InLiP (space group P63/mmc, hexagonal) was studied in HSE06, where its calculated electronic band gap equals 1.2 eV.
MoWTeSe3 (space group Pmn21, orthorhombic) was studied in HSE06, where its calculated electronic band gap equals 1.3 eV.
LuSb3O6 (space group Pc) was studied in HSE06, where its calculated electronic band gap equals 3.7 eV.
Zn11Se10 (space group P-4m2, tetragonal) was studied in HSE06, where its calculated electronic band gap equals 2.1 eV.
orthorhombic palladium diselenide was studied in HSE06, where its calculated electronic band gap equals 0.6 eV. As measured, PdSe2 (Pbca) has a band gap of 0.4 eV (powder, resistivity).
Within HSE06, PdP2 (space group C2/c) is found to have a calculated electronic band gap of 1.0 eV. Experiment gives PdP2 (C2/c) a band gap of 0.65 eV.
Within HSE06, Sc2Ge5Te9 (space group P31m, trigonal) is found to have a calculated electronic band gap of 0.0 eV.
Within HSE06, MoTeSe (space group R3m) is found to have a calculated electronic band gap of 1.2 eV.